DFT results

- S3SeZn4 in Amm2, neutral selenium monovacancy (VSe), relative to the pure elements, supercell of 48 atoms: PBEsol (remark: doubtful: it includes the strain energy of another functional's geometry) formation energy E_f 3.34 eV
- LiScTe4 in P21/c, Sb substituting for Te (next to 1 Li, 2 Sc and 1 Te), 1 in 16: PBE (remark: doubtful: the moment doesn't fit the electron count, so bands are partly filled on this k-mesh) net magnetic moment of the simulation cell (spin only) 0.554 μB, largest single-site spin moment (m_max) 0.302 μB
- SiSn (001) surface in Pmma, H-passivated thin film, t = 12.2 Å: r2SCAN conduction band minimum below the vacuum level 4.05 eV
- SZr (110) surface in P4/nmm, 7.7-Å-thick slab: PBE average DOS within approximately ±0.2 eV of the Fermi level 0.561 states/eV per atom
- zinc-blende GaN (110) surface in F-43m, 9.5-Å-thick slab: PBEsol ionization energy 5.83 eV [observed: GaN (P63mc): ionisation energy 7.5 eV (p-type; sum of electron affinity and band gap)]
- NbO10SbTaV in Pm: SCAN (remark: doubtful: it includes the strain energy of another functional's geometry) formation energy from the elements -2.31 eV atom⁻¹
- ZrGeO4 in I41/a: HSE06@PBE theoretical lowest direct bandgap 5.839 eV
- Rh (111) surface, 8.9-Å-thick slab: PBE theoretical Eg 0.00 eV [observed: bulk Rh (Fm-3m): band gap 0 eV (a metal, no gap)]